ordered Sc₀.₆In₀.₄N [I4/mmm], +1.5% biaxial strain in the (001) plane, other dimensions held; DFT-PBE (remark: without LO-TO splitting); highest zone-center phonon 601 cm⁻¹
Rh2S3 [R-3c], at 1.5 GPa; DFT-PBE (remark: without LO-TO splitting); highest zone-center phonon 417 cm⁻¹
polar orthorhombic ZrO₂, -1% biaxial strain in the (001) plane; rigid-ion Morse (force field) (remark: without LO-TO splitting); highest zone-center phonon 914 cm⁻¹; vs measured: unstrained ZrO2 (monoclinic, P21/c): highest zone-centre phonon 753 cm⁻¹ (powder, Raman spectroscopy)
NiCO3 [R-3c]; DFT-PBE (remark: without LO-TO splitting); highest zone-center phonon 1385 cm⁻¹
GeSiO4 [Cmmm], +3% biaxial strain in the (001) plane; DFT-r2SCAN (remark: without LO-TO splitting); highest zone-center phonon 853 cm⁻¹
Si2N2O [Cmc21], +0.5% uniaxial strain along [001]; DFT-PBE (remark: without LO-TO splitting); highest zone-center phonon 1042 cm⁻¹
Hg₂AsCl [R3m]; PET-OMat-S (machine-learned potential) (remark: without LO-TO splitting); highest zone-center phonon 187 cm⁻¹
ZrNbSiN [R3m]; MACE-MPA-0 (machine-learned potential) (remark: without LO-TO splitting); highest zone-center phonon 378 cm⁻¹
Na₂MoO₄ [Cmcm], on the lattice of Na2CrO4; PET-OMat-S (machine-learned potential) (remark: without LO-TO splitting); highest zone-center phonon 857 cm⁻¹; vs measured: unstrained Na2MoO4 (cubic spinel, Fd-3m): highest zone-centre phonon 888 cm⁻¹ (powder, 300 K, Raman spectroscopy)
zinc blende CdO, -0.75% biaxial strain in the (001) plane; PET-OMat-S (machine-learned potential) (remark: without LO-TO splitting); highest zone-center phonon 324 cm⁻¹; vs measured: unstrained CdO (rocksalt, Fm-3m): highest zone-centre phonon 262 cm⁻¹ (infrared measurements)
HfZrNb₂O₈ [P-4m2]; SevenNet-l3i5 (machine-learned potential) (remark: without LO-TO splitting); highest zone-center phonon 595 cm⁻¹
R8 Si [R-3]; DFT-PBEsol (remark: without LO-TO splitting); highest zone-center phonon 485 cm⁻¹; vs measured: Si (diamond cubic, Fd-3m): highest zone-centre phonon 520 cm⁻¹ (single crystal, micro-Raman)
w-BN [P6₃mc]; DFT-PBE (remark: without LO-TO splitting); highest zone-center phonon 1110 cm⁻¹; vs measured: BN (hexagonal, AA' stacking, P63/mmc): highest zone-centre phonon 1367 cm⁻¹ (infrared spectroscopy)
HfSSe [P3m1], +1.5% uniaxial strain along [0001]; PBE+D3(BJ) (remark: without LO-TO splitting); highest zone-center phonon 304 cm⁻¹
SrCdF4 [R-3m]; DFT-PBE (remark: without LO-TO splitting); highest zone-center phonon 317 cm⁻¹
alpha-Ga₂O₃, -1.2% biaxial strain in the (0001) plane; DFT-r2SCAN (remark: without LO-TO splitting); highest zone-center phonon 716 cm⁻¹; vs measured: Ga2O3 (corundum, R-3c): highest zone-centre phonon 686.7 cm⁻¹ (film, Raman scattering)